Computed values

tetragonal IrCu (P4/mmm) | SCAN | DOS within ~0.2 eV of EF 1.413 states/eV per atom | mean carrier speed at the Fermi energy 3.679 10⁵ m/s
tetragonal TaWN₂ (P4/mmm), lattice parameters set to TaNbN₂ values | LDA | DOS within ~0.2 eV of EF 0.563 states/eV per atom
hexagonal NiAgCu₂In₂ (P6̄m2), under an applied pressure of 4.5 GPa | GGA-PBEsol | DOS within ~0.2 eV of EF 0.317 states/eV per atom
tetragonal LiMnAs (P4/nmm), [110] axis strained by +2%, remaining dimensions unchanged | GGA-PBEsol | DOS within ~0.2 eV of EF 0.421 states/eV per atom | DOS spin polarization near EF 2.61 % | maximum site-projected spin moment 1.688 μB | total energy per atom referenced to zero strain 3.127 meV/atom | σ (uniaxial, tension positive) 3.585 GPa; vs measured: unstrained LiMnAs (tetragonal, antiferromagnetic, P4/nmm): ordered moment 3.72 μB (for Mn, 1.6 K, neutron powder diffraction)